First-principles data

Crystal  Symmetry  System  expt.  Theory  Remark  Result
rhombohedral Ti2MoCo6Ni3  No. 160  -  -  r²SCAN + spin-orbit coupling  -  anisotropy constant K -0.13 MJ/m³; MCA energy -0.019 meV per magnetic atom
Ca3Ge5  P-62m  -  -  r2SCAN meta-GGA  -  fraction of daylight transmitted by a 10-nm-thick film 32 %
Ba3ScTe5  P63/mcm  holes  -  r²SCAN + spin-orbit coupling  The undoped crystal's own electrons and holes change the coefficient by 10 μV/K or more up to 10²⁰ per cm³ at 300 K, up to 10²¹ at 600 K and up to 10²¹ at 900 K, and the second set's often at heavier doping and lower temperature too. Those values, of which some even have their sign reversed, hang on the overlap, and on giving electrons and holes the same relaxation time. r2SCAN can close a real gap. HSE06 gives these bands no gap  maximum PF/τ at 900 K 0.13 ×10¹⁰ W/(m K² s)
TaIr2Zn  I4/mmm  -  -  r2SCAN meta-GGA  -  EFG tensor eigenvalue V_zz for Ta -5.67 ×10²¹ V/m²; magnitude of e²qQ/h at the Ta site 435 MHz; highest Ta NQR frequency 93.1 MHz; EFG tensor eigenvalue V_zz for Ir 11.0 ×10²¹ V/m²; EFG asymmetry parameter η at the Ir site 0.00
orthorhombic VCr  No. 74  -  -  r²SCAN + spin-orbit coupling  -  anisotropy constant K 0.098 MJ/m³; MCA energy 0.0077 meV per magnetic atom
orthorhombic WMoO6  No. 38  Ni on the W site (Ni_W), at the chemical potential limit most favorable to the defect  -  r²SCAN with HSE06 band edges  -  formation energy in the 0 charge state with the Fermi level at the valence band maximum 4.50 eV; formation energy in the -1 charge state with the Fermi level at the valence band maximum 6.52 eV; formation energy in the -2 charge state with the Fermi level at the valence band maximum 8.83 eV
MAX-phase Ti2AlN(0001)/α-BiTaO4(100) interface  -  -  -  r²SCAN+rVV10  -  interface dipole 1.54 eV
triclinic CrSb2  No. 2  -  CrSb2 (Pnnm): volume 22.59 Å³/atom (diffraction)  r2SCAN meta-GGA  -  average volume per atom 25.4 Å^3/atom
Ca2Cu3AuGe4  P-4m2  -  -  r2SCAN meta-GGA  -  EFG tensor eigenvalue V_zz for Au -3.14 ×10²¹ V/m²; EFG asymmetry parameter η at the Au site 0.00
rhombohedral Sr2Pd3Au  No. 166  -  -  r2SCAN meta-GGA  -  EFG tensor eigenvalue V_zz for Au -32.7 ×10²¹ V/m²; EFG asymmetry parameter η at the Au site 0.00; magnitude of e²qQ/h at the Au site 433 MHz; highest Au NQR frequency 216 MHz
trigonal BaBiSbO6  No. 163  Bi antisite on the Ba site (Bi_Ba), chemical potential limit: equilibrium with host decomposition phases  -  r²SCAN with HSE06 band edges  further charges may be stable  defect formation enthalpy with the Fermi energy at midgap 1.05 eV
orthorhombic Mn3Al2Ge  No. 65  -  -  r²SCAN + spin-orbit coupling  -  anisotropy constant K 0.016 MJ/m³; MCA energy 0.0028 meV per magnetic atom
Co3S8  R-3  -  -  r²SCAN + spin-orbit coupling  -  m_orb(Co) for M ∥ c 0.017 μ_B
monoclinic Sr4IrBi  No. 15  -  -  r2SCAN meta-GGA  -  transport spin polarization 19 %
rhombohedral Tl3SbS3  No. 160  -  -  r²SCAN+rVV10  -  root-mean-square displacement of Tl along one axis at 298 K 0.177 Å; root-mean-square displacement of Sb along one axis at 298 K 0.127 Å; root-mean-square displacement of S along one axis at 298 K 0.156 Å
monoclinic Mg2MnTcN4  No. 3  -  -  r2SCAN meta-GGA  -  distance to the convex hull 10 meV per atom; cohesion energy 4.71 eV/atom; mass per unit volume 5.62 g/cm^3